According to MACE-MPA-0 (machine-learned potential), BaSrHf2O6 (Cmmm) has a volume of 14.5 Å³/atom.
At the MACE-MPA-0 (machine-learned potential) level, Ta3Nb3Al4 (Amm2) shows a volume of 17.1 Å³/atom.
At the PBE level, Ga4N3As (R3m) shows a volume of 14.6 Å³/atom.
According to PBEsol, WRu4Ir (Amm2) (-2.4% uniaxial strain along [100]) has a volume of 13.7 Å³/atom.
At the PET-OMat-S (machine-learned potential) level, TaNbW2O8 (Cmm2) (-2% biaxial strain in the (010) plane) (remark: doubtful: it relaxed to a cell whose proportions differ from the given one's by over 8%) shows a volume of 12.2 Å³/atom.
According to LDA, wurtzite InP has a volume of 24.9 Å³/atom. As measured, InP (F-43m) has a volume of 25.41 Å³/atom (diffraction).
At the r²SCAN+D3(BJ) level, Lu2Bi2AsCl (P3m1) (at p = 2 GPa) shows a volume of 26.7 Å³/atom.
According to PBEsol, Ca2GaSb (Amm2) has a volume of 27.0 Å³/atom.
At the PBEsol level, InGaAs2 (P3m1) shows a volume of 25.5 Å³/atom.
At the r²SCAN+D3(BJ) level, Ag2AuSn (Pm) shows a volume of 18.5 Å³/atom.
At the r2SCAN level, Ni2CuAg (F-43m) shows a volume of 12.5 Å³/atom.
At the PBEsol level, Ti2SiGe (Pmmm) (-1% biaxial strain parallel to (001)) shows a volume of 14.8 Å³/atom.
According to PBE, SnSiO4 (C2) has a volume of 19.5 Å³/atom.
According to PET-OMAD-S (machine-learned potential), CdHgTe2 (P3m1) has a volume of 34.4 Å³/atom.
At the LDA level, SnSSe (C2/m) (-1% [010] uniaxial strain) shows a volume of 23.3 Å³/atom.
According to PBEsol, InGa6As7 (R3m) (at p = 4 GPa) has a volume of 22.2 Å³/atom.
According to PET-OMat-S+D3(BJ) (machine-learned potential), Sc5InN6 (P4/mmm) has a volume of 11.5 Å³/atom.
At the r²SCAN+D3(BJ) level, trigonal Te (P3121) shows a volume of 33.9 Å³/atom. As measured, it has a volume of 33.77 Å³/atom (diffraction).
According to PET-OMat-S (machine-learned potential), Ge5Si3 (P3m1) (+1% biaxial strain parallel to (0001)) has a volume of 22.8 Å³/atom.
At the PBE level, NbWO5 (I4mm) (at p = 8 GPa) shows a volume of 17.6 Å³/atom.
According to PET-MAD-S 1.6+D3(BJ) (machine-learned potential), NaH4N3C3O4 (P-1) (+2% [001] uniaxial strain) has a volume of 9.6 Å³/atom. Measurements on unstrained NaH4N3C3O4 (P-1) find a volume of 9.97 Å³/atom (296 K, diffraction).
At the PBE+D3(BJ) level, V2WMoS8 (P-6m2) (-2% uniaxial strain along [1-100]) shows a volume of 16.7 Å³/atom.
At the MACE-MPA-0 (machine-learned potential) level, SrRuO3 (I4/mcm) (+0.5% biaxial strain parallel to (001)) shows a volume of 12.6 Å³/atom. Experiment gives unstrained SrRuO3 (Pnma) a volume of 12.08 Å³/atom (diffraction).
According to MACE-MPA-0+D3(BJ) (machine-learned potential), Rb3Ge3Br2ClI6 (Cm) (+1.5% biaxial strain parallel to (001)) has a volume of 39.6 Å³/atom.